Calculated properties

Ba₃Zn₂Ga₄ in P6̄2m was studied in r2SCAN, where its formation energy per atom equals -0.44 eV atom⁻¹. PaCoGe in F-43m (temperature: 300, mass of: Ge, mass: 118.7) was studied in Boltzmann equation in r2SCAN, with Ge's mass set to 118.7, where its relative coherence contribution to the lattice thermal conductivity at 300 K (BTE, r2SCAN, one element's mass changed) equals 8.00 %, its 4-phonon to total scattering rate ratio τ_4ph⁻¹/τ_tot⁻¹ for heat-carrying modes with one element's mass rescaled (phonon BTE, r2SCAN, 300 K) equals 15.0 %, its phonon mean free path at 50% cumulative lattice thermal conductivity at 300 K (BTE, r2SCAN, one element's mass changed) equals 5.9 nm, its r2SCAN phonon thermal conductivity in the a direction at 300 K from Boltzmann transport theory with one element's mass artificially altered equals 2.53 W/mK, its r2SCAN lattice thermal conductivity κ_lat in the b direction at 300 K from the Boltzmann transport equation with one element's mass altered equals 2.53 W/mK and its lattice thermal conductivity along the c axis at 300 K (BTE, r2SCAN, one element's mass modified) equals 2.53 W/mK. ZrRhSn in F4̄3m was studied in isotropic Eliashberg theory in r2SCAN, where its superconducting transition temperature from isotropic Eliashberg theory equals 10.8 K. Sr2RhMoO6 in I4/m was studied in r2SCAN+U, where its bulk modulus B equals 181 GPa. Be₂B₂O₅ in C2 was studied in r2SCAN, where its ε_elec from r2SCAN equals 2.94. In the lab, SiC (β, cubic, F-43m) shows a formation enthalpy of -65.3 kJ/mol, or -0.338 eV/atom (298 K). SiC in Pa3̄ was studied in r2SCANh, where its formation energy per atom equals 0.20 eV atom⁻¹. Within phonons at Γ and the response to a field (r2SCAN+rVV10), SnS in P2₁3 (temperature: 300, carriers: holes, doping: 19) is found to have a relative permittivity εr (static, AMSET input) of 20.0 and a polar phonon effective energy ħω_eff of 31 meV. Within r2SCAN, HfTiO₄ in P2₁2₁2₁ is found to have a magnetic moment of 0.00 μB/atom. alpha-Zn3(PO4)2 in C2/c (temperature: 300) was studied in HSE06, where its κph at 300 K along the most thermally conductive direction, from the BTE at the HSE06 level equals 3.99 W/mK, its direction-averaged LTC in the isotopically pure limit at 300 K (phonon BTE at the HSE06 level) equals 3.33 W/mK, its HSE06-BTE ratio of four-phonon to total scattering for heat-conducting modes at T = 300 K equals 26.7 %, its mean free path above which phonons carry half of the heat at 300 K (Boltzmann transport, HSE06) equals 38.5 nm, its lattice thermal conductivity along the a axis at 300 K from the Boltzmann transport equation with HSE06 equals 3.95 W/mK and its b-axis lattice thermal conductivity at 300 K (HSE06, phonon BTE) equals 3.35 W/mK. Within Boltzmann equation in PET-MAD, on a structure that the potential relaxed and DFT didn't, NaAsS₂ in C2/c (temperature: 300) is found to have an off-diagonal fraction κOD/κL at 300 K (phonon Boltzmann transport, MLFF) of 36.18 %, a proportion of heat-carrying phonon scattering due to 4-phonon interactions at 300 K (Peierls-Boltzmann equation, machine-learning force field) of 14.2 %, a MFP below which phonons contribute 50% of κ_lat at 300 K (ML potential, BTE) of 16.7 nm, a phonon thermal conductivity along a at 300 K from the BTE with MLIP force constants of 0.73 W/mK, a BTE-calculated LTC along the b axis at 300 K using a machine-learning force field (MLFF) of 0.77 W/mK and a lattice thermal conductivity κL in the c direction at 300 K from the phonon BTE with a machine learning interatomic potential of 0.62 W/mK. a (101)-oriented CsGe₂Cl₅ surface in Pmn2₁ was studied in r2SCAN+rVV10, where its surface energy equals 0.16 J/m². Within HSE06, CsCu3O2 in P-3m1 is found to have a calculated energy band gap of 2.89 eV. Within r2SCAN+rVV10, a (102)-oriented Sc₂Ge₂O₇ surface in P4₃2₁2 is found to have a surface energy of 1.45 J/m². Within Boltzmann equation in PET-MAD, on a structure that the potential relaxed and DFT didn't, YCuO₂ in R3̄m (temperature: 300) is found to have an off-diagonal fraction κOD/κL at 300 K (phonon Boltzmann transport, MLFF) of 0.51 %, a proportion of heat-carrying phonon scattering due to 4-phonon interactions at 300 K (Peierls-Boltzmann equation, machine-learning force field) of 15.2 %, a MFP below which phonons contribute 50% of κ_lat at 300 K (ML potential, BTE) of 166.3 nm, a phonon thermal conductivity along a at 300 K from the BTE with MLIP force constants of 19.69 W/mK, a BTE-calculated LTC along the b axis at 300 K using a machine-learning force field (MLFF) of 19.69 W/mK and a lattice thermal conductivity κL in the c direction at 300 K from the phonon BTE with a machine learning interatomic potential of 25.82 W/mK. Within r2SCAN+U, FeNbO₄ in C2/m is found to have an E(lowest non-FM order) − E(FM) of -86 meV per magnetic atom. Experimentally, SrTiO3 (Pm-3m) has a highest zone-centre phonon of 546 cm⁻¹ (cubic perovskite, earlier experimental reports). Within r2SCANh, cubic SrTiO₃ in Pm3̄m (remark: without LO-TO splitting) is found to have a maximum zone-center phonon frequency (no LO-TO splitting) of 542 cm-1. Within optB86b-vdW, Nb₂WO₆ in P4₂/mnm is found to have a calculated energy band gap of 0.00 eV. Within r2SCAN, K₅Na₂Mg₇H₈F₁₃ in P4̄m2 is found to have a formation energy per atom of -2.32 eV atom⁻¹. Within r2SCANh, La₂Ti₃O₉ in C2/m is found to have a formation energy per atom of -3.59 eV atom⁻¹. Nb4CP3 in P63/mmc was studied in PBEsol, where its bulk modulus B equals 220 GPa. Experimentally, MoS2 (P63/mmc) has a thermal conductivity of 52 W/(m K) (in the basal plane, 298 K, few-layer, laser-power-dependent Raman). Within r2SCAN+D4, molybdenite (MoS₂) in P6₃/mmc (temperature: 300) is found to have a highest principal lattice thermal conductivity (LTC) at 300 K from an r2SCAN phonon BTE calculation of 98.01 W/mK, an isotopically pure average lattice thermal conductivity at 300 K (r2SCAN, BTE) of 79.78 W/mK, a relative weight of four-phonon processes in the scattering of heat-conducting phonons at 300 K (r2SCAN Boltzmann transport) of 2.8 %, a thermal-conductivity-weighted median phonon mean free path at 300 K from r2SCAN BTE calculations of 156.2 nm, a κ_lat along the a axis at 300 K from the phonon Boltzmann equation in r2SCAN of 98.01 W/mK and a lattice thermal conductivity along the b axis at 300 K (BTE, r2SCAN) of 98.01 W/mK. Within r2SCAN, MnAlB in Cmcm is found to have an elastic shear modulus of 106 GPa and an E-modulus of 249 GPa. Within r2SCAN, Ba₂BiZnO₆ in Fm3̄m is found to have a root-mean-square Fermi speed ⟨v_F²⟩^(1/2) of 2.34 10⁵ m/s, a plasma energy along the a direction of 2.33 eV, an ωp,b of 2.33 eV and an intraband plasma frequency for c-axis polarisation of 2.33 eV. Within r2SCAN, a (010)-oriented CaV₄O₁₁ surface in Cmcm is found to have a surface energy of 0.34 J/m².